When RbKPb2Sb2 in P4mm is calculated with MACE-MPA-0 (machine-learned potential) (remark: without LO-TO splitting), the highest-frequency Γ mode without LO–TO splitting is 96 cm⁻¹.

We ran r2SCAN meta-GGA on Cd2ZnSSe2 in Imm2 (remark: without LO-TO splitting) and found that its highest-frequency Γ mode without LO–TO splitting is 271 cm⁻¹.

We ran PET-MAD-S 1.6 (machine-learned potential) on NiAs-type AuSn (uniaxial [0001] strain of +1%, laterally clamped) (remark: without LO-TO splitting) and found that its highest-frequency Γ mode without LO–TO splitting is 152 cm⁻¹.

As measured, unstrained SrCO3 (Pnma) has a highest zone-centre phonon of 1546 cm⁻¹ (298 K, Raman spectroscopy). We ran HSE06 hybrid DFT on SrCO3 in R3m (uniaxial [1-100] strain of +2%, laterally clamped) (remark: without LO-TO splitting) and found that its highest-frequency Γ mode without LO–TO splitting is 1480 cm⁻¹.

We ran r²SCAN+rVV10 on SnCd4Se4Te in R3m (remark: without LO-TO splitting) and found that its highest-frequency Γ mode without LO–TO splitting is 170 cm⁻¹.

We ran DFT-LDA on D022 NbAl3 in I4/mmm (remark: without LO-TO splitting) and found that its highest-frequency Γ mode without LO–TO splitting is 363 cm⁻¹.

When orthorhombic GeS in Pnma (+1.5% shear strain between [010] and [100]) is calculated with optB88-vdW (remark: without LO-TO splitting), the highest-frequency Γ mode without LO–TO splitting is 312 cm⁻¹.

We ran r²SCAN+rVV10 on SrPb2O2Cl2 in C2/m (remark: without LO-TO splitting) and found that its highest-frequency Γ mode without LO–TO splitting is 425 cm⁻¹.

We ran HSE06 hybrid DFT on BaLaTe2 in R-3m (+2% biaxial strain in the (0001) plane) (remark: without LO-TO splitting) and found that its highest-frequency Γ mode without LO–TO splitting is 132 cm⁻¹.

Experiment gives unstrained InSe (gamma (layered), R3m) a highest zone-centre phonon of 227 cm⁻¹ (Raman). We ran rVV10 on γ-InSe in R3m (-1% uniaxial strain along [1-100]) (remark: without LO-TO splitting) and found that its highest-frequency Γ mode without LO–TO splitting is 212 cm⁻¹.

We ran r²SCAN+D4 on RbMgCl3 in Pm-3m (-0.5% biaxial strain in the (110) plane) (remark: without LO-TO splitting) and found that its highest-frequency Γ mode without LO–TO splitting is 287 cm⁻¹.

We ran HSE06+D3(BJ) on NbCdBr4 in C2/m (using the NbCdI4 cell parameters) (remark: without LO-TO splitting) and found that its highest-frequency Γ mode without LO–TO splitting is 247 cm⁻¹.